Computed values

Within DFT-HSE06, SnPb₂STe₂(112̄0) surface (space group #156) (8.8 Å thin film) is found to have an average distance from each atom to its closest neighbor of 2.849 angstrom, an extent of the slab's atomic coordinates along the surface normal of 6.943 angstrom and a min. internuclear distance of 2.622 angstrom. In experiments on GaN (P63mc), the band gap is 3.45 eV (298 K, direct). Within DFT-HSE06, rock-salt GaN (space group Fm-3m) is found to have a calculated maximum bandgap in the neighbourhood of the Fermi energy of 1.908 eV and a calculated energy gap between occupied and unoccupied states of 1.908 eV. Within DFT-r2SCAN, Au₂Pd₂Ca₇ (space group #44) is found to have an enthalpy of formation of -0.6 eV atom⁻¹. A Cl atom occupying an O lattice site in kusachiite (CuBi₂O₄) (on 1 of 16 sublattice sites) was studied in DFT-r2SCAN (remark: not the ground state), where its c-axis length equals 5.919 angstrom, its ⟨d_NN⟩ at the dopant site equals 2.372 angstrom and its atomic volume change ΔΩ/Ω_0 equals 5.408 %. AuPt₅ (space group #123) was studied in DFT-HSE06 (remark: doubtful: it includes the strain energy of another functional's geometry), where its enthalpy of formation equals 0.0 eV atom⁻¹. A neutral Cu interstitial in Ba2SrB2O6 (space group C2/m) (33-atom cell) was studied in DFT-HSE06, where its calculated maximum bandgap in the neighbourhood of the Fermi energy equals 4.289 eV, its calculated energy gap between occupied and unoccupied states equals 0.177 eV, its net μ_spin per cell equals 1 μ_B and its largest atomic spin magnetic moment equals 0.039 μ_B. Within DFT-r2SCAN, AgH₂SO₅ (space group #2) is found to have a calculated energy gap between occupied and unoccupied states of 0.000 eV. Within DFT-HSE06, VZn₂O₄(100) surface (space group #12) (5.1 Å thin film) (remark: doubtful: it includes the strain energy of another functional's geometry) is found to have an E_surf of 0.6 J m⁻². When Ba2CoWO6 (Fm-3m) is measured, the ordered moment is 2 μB (cubic double perovskite, rock-salt ordered, powder, for Co, 2 K, neutron diffraction). Ba2CoWO6 (space group Fm-3m) was studied in HSEsol, where its largest atomic spin magnetic moment equals 2.721 μ_B. Y2Co2Zn (space group P4/mbm) was studied in vdW-DF-C09, where its mean density of states in a window of roughly ±0.4 eV centred on E_F equals 0.938 states/eV per atom. A neutral Cu-on-Ni antisite in Cu₂Ni (space group #164) (27-site supercell) was studied in DFT-PBEsol, where its mean density of states in a window of roughly ±0.4 eV centred on E_F equals 0.649 states/eV per atom, its near-E_F spin polarization equals -8.70 % and its largest atomic spin magnetic moment equals 0.137 μ_B. Al₃In₂As₅(010) surface (space group #8) (8.3 Å thin film) was studied in DFT-PBEsol, where its electron affinity (EA) equals 4.1 eV.